{"formula": "cubic cadmium selenide", "sg": "F-43m, no. 216", "case": "-3% equibiaxial strain in (110)", "xc": "PET-OMat-S (machine-learned potential)", "average volume per atom [A^3/atom]": 28.9, "experiment": "unstrained CdSe (P63mc): volume 28.05 Å³/atom (diffraction)"}
{"formula": "SnGe4C", "sg": "I-4m2, no. 119", "case": "at 3 GPa", "xc": "HSE06", "remark": "without LO-TO splitting", "maximum zone-center phonon frequency (no LO-TO splitting) [1/cm]": 533}
{"formula": "BaCaZnCd", "sg": "F-43m, no. 216", "xc": "r²SCAN+rVV10", "average volume per atom [A^3/atom]": 30.8}
{"formula": "Cu3S2", "sg": "R32, no. 155", "xc": "LDA", "remark": "doubtful: the average over energy may be far from the value at the Fermi level itself, and can even change the other way", "mean density of states in a window of roughly ±0.2 eV centred on EF [states/eV per atom]": 0.966}
{"formula": "ScInN2", "sg": "Pmmn, no. 59", "case": "uniaxially strained by -3% along [001]", "xc": "DD-r²SCANH", "calculated direct gap Eg,dir [eV]": 3.472}
{"formula": "Ag2SiTe3", "sg": "Cmc21, no. 36", "xc": "PBEsol", "remark": "without LO-TO splitting", "maximum zone-center phonon frequency (no LO-TO splitting) [1/cm]": 360}
{"formula": "SrCa4CdSe6", "sg": "C2/m, no. 12", "xc": "mBEEF", "calculated direct gap Eg,dir [eV]": 2.644}
{"formula": "NaVTe3", "sg": "C2221", "xc": "r2SCAN", "wavenumber of the lowest-lying optical phonon at the Brillouin zone centre (negative if imaginary) [1/cm]": -29.75}
{"formula": "In4AlAsP4", "sg": "R3m, no. 160", "xc": "PBEsol", "average volume per atom [A^3/atom]": 24.9}
{"formula": "Sr3Ti2ZrO9", "sg": "P-3m1, no. 164", "case": "+2.4% equibiaxial strain in (0001)", "xc": "r2SCAN", "strain energy Es [meV/atom]": 15.32, "⟨σ∥⟩ (tension positive) [GPa]": 7.875}
{"formula": "ZnCdTe2", "sg": "P-4m2, no. 115", "case": "(1,1) superlattice", "xc": "r²SCAN+SOC", "average volume per atom [A^3/atom]": 31.8}
{"formula": "BaAl2O4 (barium monoaluminate)", "sg": "Ama2, no. 40", "xc": "DD-RSH-CAM", "calculated band-gap energy [eV]": 7.76, "experiment": "BaAl2O4 (P63): band gap 5.8 eV (approximate)"}
{"formula": "W2Ti2S7Se", "sg": "P3m1", "case": "-1.5% biaxial strain in the (0001) plane", "xc": "rVV10", "average volume per atom [A^3/atom]": 19.0}
{"formula": "zinc-blende ZnTe", "xc": "HSE06", "calculated direct gap Eg,dir [eV]": 2.250, "experiment": "band gap 2.25 eV (sphalerite, at Γ)"}
{"formula": "cubic Na3PSe4", "sg": "I-43m", "xc": "PET-OMAD-S+D3(BJ) (machine-learned potential)", "ΔEf [eV per atom]": -0.76}
{"formula": "VFe3Se4", "sg": "P-43m, no. 215", "xc": "HSE06", "remark": "doubtful", "highest spin moment of any atom [μB]": 3.292}
{"formula": "V3Mo5", "sg": "P4/mmm, no. 123", "case": "at 4 GPa", "xc": "r2SCAN", "dilatation ΔV/V [%]": -1.566}
{"formula": "Ag3VTe4", "sg": "P-43m, no. 215", "xc": "PET-OMAD-S (machine-learned potential)", "G_VRH [GPa]": 4.26, "E_VRH [GPa]": 11.60, "C11 [GPa]": 25.62, "C12 [GPa]": 8.19, "C44 [GPa]": 2.52, "ν (Hill average)": 0.362}
{"formula": "LaOBr", "sg": "P4/nmm", "xc": "HSE06+BSE", "refractive index n at 589 nm with electron-hole interaction": 2.111, "experiment": "LaOBr (tetragonal, P4/nmm): refractive index 2 (Tb- or Tm-doped phosphor)"}
{"formula": "Te2Se", "sg": "R3m", "xc": "PET-OMAD-S+D3(BJ) (machine-learned potential)", "isotropic average of the lattice thermal conductivity tensor at 300 K [W/m-K]": 1.888, "phonon thermal conductivity κph in the plane normal to c at 300 K [W/m-K]": 2.111, "κph ∥ c at 300 K [W/m-K]": 1.443, "mean phonon thermal conductivity κph at 300 K, excluding phonon-isotope scattering [W/m-K]": 1.905}
{"formula": "ScTe (scandium monotelluride)", "sg": "P63/mmc, no. 194", "case": "+0.8% equibiaxial strain in (0001)", "xc": "r2SCAN", "remark": "without LO-TO splitting", "maximum zone-center phonon frequency (no LO-TO splitting) [1/cm]": 216}
{"formula": "ZrRhAl2", "sg": "P4/mmm, no. 123", "xc": "optB88-vdW", "ΔEf [eV per atom]": -0.64}
{"formula": "Ca6AgAuAl4", "sg": "I4/mmm, no. 139", "case": "at the lattice parameters of Ca6AgAuIn4", "xc": "HSEsol", "mean density of states in a window of roughly ±0.4 eV centred on EF [states/eV per atom]": 0.458}
{"formula": "stannite-type Cu2ZnSiTe4", "xc": "PET-OMAD-S (machine-learned potential)", "average volume per atom [A^3/atom]": 26.2}